According to PBEsol, Zr2InC MAX phase [P63/mmc] has a bulk modulus of 129 GPa. In experiments on Zr2InC (P63/mmc), the bulk modulus is 127 GPa (211 MAX phase, hexagonal, powder, high-pressure XRD in DAC).
According to r2SCAN, NiIr2Sn3 [Cmmm, orthorhombic] has a bulk modulus of 158 GPa.
At the r2SCAN+U level, K3ZnW2O9 [P21/c, monoclinic] shows a bulk modulus of 28 GPa.
According to r2SCAN, Pt2In3Sn [Pn-3m, cubic] has a bulk modulus of 110 GPa.
At the r2SCAN level, Hf7RuO16 [P1, triclinic] shows a bulk modulus of 165 GPa.
At the r2SCAN level, Y4N2SF2 [R-3m, rhombohedral] shows a bulk modulus of 125 GPa.
According to r2SCAN, NaLi2Sc5Co4 [P4/mmm, tetragonal] has a bulk modulus of 40 GPa.
At the r2SCAN+rVV10 level, TbCuS2 [P21/c, monoclinic] shows a bulk modulus of 92 GPa.
At the r2SCAN level, PdOsSbTe3 [P21, monoclinic] shows a bulk modulus of 101 GPa.
According to r2SCAN, Pb2HfO6 [P2/c, monoclinic] has a bulk modulus of 149 GPa.
At the r2SCAN+U level, ZnFe2(SeO4)4 [P-1, triclinic] shows a bulk modulus of 23 GPa.
At the r2SCAN+rVV10 level, GdBi31O16Se32 [P4mm, tetragonal] shows a bulk modulus of 65 GPa.
According to r2SCAN, AlTa2O6 [P42/mnm, tetragonal] has a bulk modulus of 259 GPa.
According to r2SCAN+rVV10, Li2ZnGeTe4 [I-42m, tetragonal] has a bulk modulus of 33 GPa.
At the r2SCAN+rVV10 level, ScTiSb [I4/mmm, tetragonal] shows a bulk modulus of 95 GPa.
According to r2SCAN, MgPd2Ga [Fm-3m, cubic] has a bulk modulus of 135 GPa.
According to r2SCAN+rVV10, KIr4Al3Ge [P4/nmm, tetragonal] has a bulk modulus of 61 GPa.
At the r2SCAN level, Mo7TeO24 [P1, triclinic] shows a bulk modulus of 50 GPa.
According to r2SCAN, Lu4ZrN4 [C2/m, monoclinic] has a bulk modulus of 161 GPa.
According to r2SCAN+rVV10, Ge (germanium) [C2/m, monoclinic] has a bulk modulus of 68 GPa. In the lab, Ge (diamond cubic, Fd-3m) shows a bulk modulus of 75.8 GPa.
According to r2SCAN+rVV10, MgBeInAsTe2 [P63mc, hexagonal] has a bulk modulus of 51 GPa.
According to r2SCAN, ThCr2Si2-type LaCo2Si2 has a bulk modulus of 110 GPa.
According to r2SCAN, TiPt5Si [P4/mmm, tetragonal] has a bulk modulus of 247 GPa.
According to r2SCAN, V3Pd22In7 [Fmmm, orthorhombic] has a bulk modulus of 158 GPa.